Computed values

We ran LDA on tetradymite-type Sb2SeTe2 (R-3m) (remark: doubtful: the k-points may have missed a band edge, or a crossing of bands) and found that its calculated largest gap near EF is 0.221 eV. Measurements on Sb2SeTe2 (R-3m) find a band gap of 0.34 eV (296 K, optical transmission).

We ran vdW-DF2 on CaNiO3 (I4/mcm) (remark: doubtful: it includes the strain energy of another functional's geometry) and found that its E_form is -1.9 eV/atom.

When a Eu2CN2Cl2(010) slab (C2/m, monoclinic) (thickness t = 10.3 Å) is calculated with HSE12, the calculated Eg is 3.1 eV.

We ran r2SCAN+rVV10 on Al_Hf (10-fold site) in Hf3Te2 (I4/mmm, tetragonal) (16.7% Al substitution) and found that its N(E) within ~0.4 eV of EF is 0.514 states/eV per atom.

We ran r²SCAN on N_i^{×} in Ce5Fe2B6 (R-3m, rhombohedral) (supercell size: 52 atoms) and found that its N(E) within ~0.4 eV of EF is 0.935 states/eV per atom.

We ran GGA-PBEsol on As_O in Ba2ZrSnO6 (Fm-3m, cubic) (1 of 24 replaced) and found that its total spin magnetic moment of the cell is 1 Bohr magnetons and its maximum local spin moment is 0.337 Bohr magnetons.

We ran r²SCAN on an Au2Ag6Sb(010) slab (Immm, orthorhombic) (thickness t = 4.3 Å) and found that its avg. NN distance rNN is 2.824 Å, its slab thickness d between the centres of the outermost atoms is 2.819 Å and its closest atom–atom distance is 2.770 Å.

We ran r²SCAN on a Sc4Pd2Al(0001) slab (R-3m, rhombohedral) (thickness t = 14.7 Å) and found that its avg. NN distance rNN is 2.786 Å, its slab thickness d between the centres of the outermost atoms is 13.12 Å and its closest atom–atom distance is 2.760 Å.

When Pt_Nb (7-fold site) in Nb5Se4 (I4/m, tetragonal) (1 of 15 replaced) is calculated with HSE, the energy of substitution is 1.3 eV.

When a NbRuNiAl(110) slab (F-43m, cubic) (thickness t = 8.6 Å) is calculated with HSE, the N(E) within ~0.2 eV of EF is 0.442 states/eV per atom.

We ran AM05 on Zr_Hf (site 3 of 3) in Hf3NbMo2N6 (R3, rhombohedral) (1 of 12 replaced) and found that its N(E) within ~0.4 eV of EF is 0.285 states/eV per atom.

When Zr5CdPb3 (P63/mcm, hexagonal) is calculated with GGA-PBEsol, the E_form is -0.4 eV/atom.

When the (110) surface of Ta2W2VC5 (I4/mmm) (6.5 Å film) is calculated with GGA-PBEsol, the N(E) within ~0.2 eV of EF is 0.574 states/eV per atom.

When Y_Pd^{×} (next to 8 Pd and 4 Y) in LaYPd6 (P4/mmm, tetragonal) (32-atom supercell, referenced to the pure elements) is calculated with HSE (remark: doubtful: it includes the strain energy of another functional's geometry), the formation energy is 0.8 eV.

When LaPd5Al2 (I4/mmm) is calculated with HSE, the N(E) within ~0.4 eV of EF is 0.240 states/eV per atom.

We ran r²SCAN on a Cs2TlSb(100) slab (Imm2, orthorhombic) (thickness t = 9.2 Å) and found that its surface energy γ is 0.2 J m⁻².

When Co3PdNi2 (P4/mmm, tetragonal) is calculated with EAM (force field), the Hill-averaged shear modulus GH is 64.11 GPa, the Hill Young's modulus EH is 171.4 GPa, the elastic stiffness c11 is 277.3 GPa, the elastic stiffness c12 is 95.68 GPa, the elastic stiffness c13 is 155.5 GPa and the elastic stiffness c33 is 206.2 GPa.

We ran r2SCAN+rVV10 on Hf2RhAu3 (P4mm, tetragonal) and found that its N(E) within ~0.4 eV of EF is 0.409 states/eV per atom.

We ran BLYP on a HfNiGe2(100) slab (P4/nmm, tetragonal) (thickness t = 9.5 Å) (remark: doubtful: it includes the strain energy of another functional's geometry) and found that its surface energy γ is 1.0 J m⁻².

When a PdIn2(100) slab (Fddd, orthorhombic) (thickness t = 8.2 Å) is calculated with r²SCAN, the surface energy γ is 0.8 J m⁻².

When an Y2Rh2Zn(100) slab (C2/c, monoclinic) (thickness t = 9.5 Å) is calculated with HSE (remark: doubtful: it includes the strain energy of another functional's geometry), the surface energy γ is 1.4 J m⁻².

We ran HSEsol on a Be2HgZnS4(010) slab (Cm, monoclinic) (thickness t = 9.2 Å) and found that its calculated lowest direct band-gap energy E_dir is 3.116 eV.

When Lu substituting for Sc in ScHCl (R-3m) (1 in 8) is calculated with HSE12s, the N(E) within ~0.4 eV of EF is 0.182 states/eV per atom.

When a vanadium-for-Pt substitution (site 3 of 3) in a sheet of Pt2S3Se (1 of 12 replaced) is calculated with HSE, the calculated largest gap near EF is 1.467 eV, the calculated HOMO-LUMO energy gap ΔEHL is 1.467 eV, the total spin magnetic moment of the cell is 1 Bohr magnetons and the maximum local spin moment is 1.093 Bohr magnetons.

We ran GGA-PBEsol on Ag_Rh in RhAl5 (I4/mcm, tetragonal) (25% Ag substitution) and found that its N(E) within ~0.4 eV of EF is 0.315 states/eV per atom.

We ran HISS+SOC on a HfTaGe(100) slab (P4/nmm, tetragonal) (thickness t = 9.5 Å) and found that its electron work function is 4.4 eV.

When O_i^{×} in Cd3Zn5S2Te6 (Cm, monoclinic) (32-atom supercell, referenced to the pure elements) is calculated with MACE-MPA-0 (machine-learned potential), the formation energy is -0.8 eV.

We ran LDA on V_Ga^{×} (site 1 of 4) in Ga2AlN3 (Pm, monoclinic) (supercell size: 48 atoms) and found that its total spin magnetic moment of the cell is 3 Bohr magnetons and its maximum local spin moment is 0.718 Bohr magnetons.

We ran optB88-vdW on CaCoNiGe2 (I-4m2, tetragonal) and found that its N(E) within ~0.2 eV of EF is 0.675 states/eV per atom, its spin polarization near the Fermi level is -5.65 % and its maximum local spin moment is 0.563 Bohr magnetons.

When Sn2TiTe2Se4 (C2/m, monoclinic) is calculated with rev-vdW-DF2, the mass per unit volume is 5.900 g/cc, the avg. NN distance rNN is 2.669 Å, the lattice constant a is 6.982 Å, the b is 11.71 Å, the unit-cell edge length c is 5.900 Å and the cell angle beta (conventional cell) is 91.67 deg.

We ran HSE on a neutral Ca vacancy in CaB2S4 (Cc) (42-atom cell) (remark: doubtful: a hybrid seldom loses a moment, so this one has probably kept a false state from its start) and found that its calculated largest gap near EF is 3.022 eV, its calculated HOMO-LUMO energy gap ΔEHL is 0.120 eV, its total spin magnetic moment of the cell is 0.000 Bohr magnetons and its maximum local spin moment is 0.167 Bohr magnetons.

When V_Mg^{×} in MgAg2Ga5 (Pbam, orthorhombic) (32-atom supercell, referenced to the pure elements) is calculated with HSE (remark: doubtful: it includes the strain energy of another functional's geometry), the formation energy is 0.4 eV.